{"formula": "MgSc2Te4", "sg": "Fd-3m", "xc": "HSE06", "calculated minimum direct energy gap [eV]": 1.13}
{"formula": "Sr2NiTiO6", "sg": "Fm-3m", "xc": "r2SCAN+U", "calculated minimum direct energy gap [eV]": 0.55}
{"formula": "rock-salt SrS", "sg": "Fm-3m", "xc": "HSE06", "calculated minimum direct energy gap [eV]": 3.99, "calculated energy gap including spin-orbit interaction [eV]": 3.43, "lab value": "smallest direct gap 4.83 eV (NaCl type, single crystal, 2 K, direct gap at X point), band gap 4.3 eV (face-centred cubic)"}
{"formula": "magnesium beryllium fluoride Mg2BeF6", "sg": "#162", "xc": "r²SCAN", "calculated minimum direct energy gap [eV]": 8.33}
{"formula": "PbCl2F2", "sg": "#139", "xc": "HSE06", "calculated minimum direct energy gap [eV]": 2.86}
{"formula": "indium aluminum sulfide InAlS3", "sg": "#62", "xc": "r2SCAN+rVV10", "calculated minimum direct energy gap [eV]": 2.56}
{"formula": "BiTlBrCl5", "sg": "#12", "xc": "vdW-DF3-opt2", "calculated minimum direct energy gap [eV]": 0.92}
{"formula": "natrite (soda ash)", "xc": "HSE06", "calculated minimum direct energy gap [eV]": 6.06}
{"formula": "CsSiHSe", "sg": "P21/m", "xc": "HSE06", "calculated minimum direct energy gap [eV]": 1.45}
{"formula": "LaC3N3", "sg": "#225", "xc": "HSE06", "calculated minimum direct energy gap [eV]": 5.75}
{"formula": "PbSi2O5", "sg": "#31", "xc": "HSE06", "calculated minimum direct energy gap [eV]": 5.30}
{"formula": "copper zinc fluoride CuZnF3", "sg": "#167", "xc": "HSE06", "calculated minimum direct energy gap [eV]": 2.08}
{"formula": "barium bismuth cobalt oxide Ba4Bi2Co4O13", "sg": "#1", "xc": "r2SCAN+U", "calculated minimum direct energy gap [eV]": 1.77}
{"formula": "cubic antiperovskite SnCa3O", "xc": "r²SCAN", "calculated minimum direct energy gap [eV]": 0.14, "calculated energy gap including spin-orbit interaction [eV]": 0.00}
{"formula": "β-zirconium nitride bromide", "xc": "HSE06+D3", "calculated minimum direct energy gap [eV]": 3.08, "calculated density [g cm⁻³]": 5.71, "signed distance to the hull of all other phases (positive above) [meV/atom]": -180}
{"formula": "RbBe2F5", "sg": "P321", "xc": "HSE06", "calculated minimum direct energy gap [eV]": 9.40}
{"formula": "magnesium osmium tin hydride Mg8Os3SnH18", "sg": "#221", "xc": "HSE06", "calculated minimum direct energy gap [eV]": 3.36}
{"formula": "YTeO3F", "sg": "#11", "xc": "HSE06", "calculated minimum direct energy gap [eV]": 4.49}
{"formula": "tetragonal lithium metaborate", "xc": "r²SCAN", "calculated minimum direct energy gap [eV]": 8.27, "lab value": "LiBO2 (P21/c): optical gap 7.56 eV (vacuum-UV transmission cutoff)"}
{"formula": "Sr2SiSe4", "sg": "#62", "xc": "HSE06", "calculated minimum direct energy gap [eV]": 3.44}
{"formula": "MgCd3Cl8", "sg": "R-3m", "xc": "r2SCAN+rVV10", "calculated minimum direct energy gap [eV]": 4.37}
{"formula": "Sc2Na2Si3O10", "sg": "#2", "xc": "HSE06", "calculated minimum direct energy gap [eV]": 6.44}
{"formula": "lithium strontium copper selenide LiSrCuSe2", "sg": "#62", "xc": "HSE06", "calculated minimum direct energy gap [eV]": 2.36}
{"formula": "potassium copper sulfide KCu3S2", "sg": "#164", "xc": "r²SCAN", "calculated minimum direct energy gap [eV]": 1.67, "lab value": "KCu3S2 (C2/m): band gap 1.46 eV (powder, UV-vis absorption)"}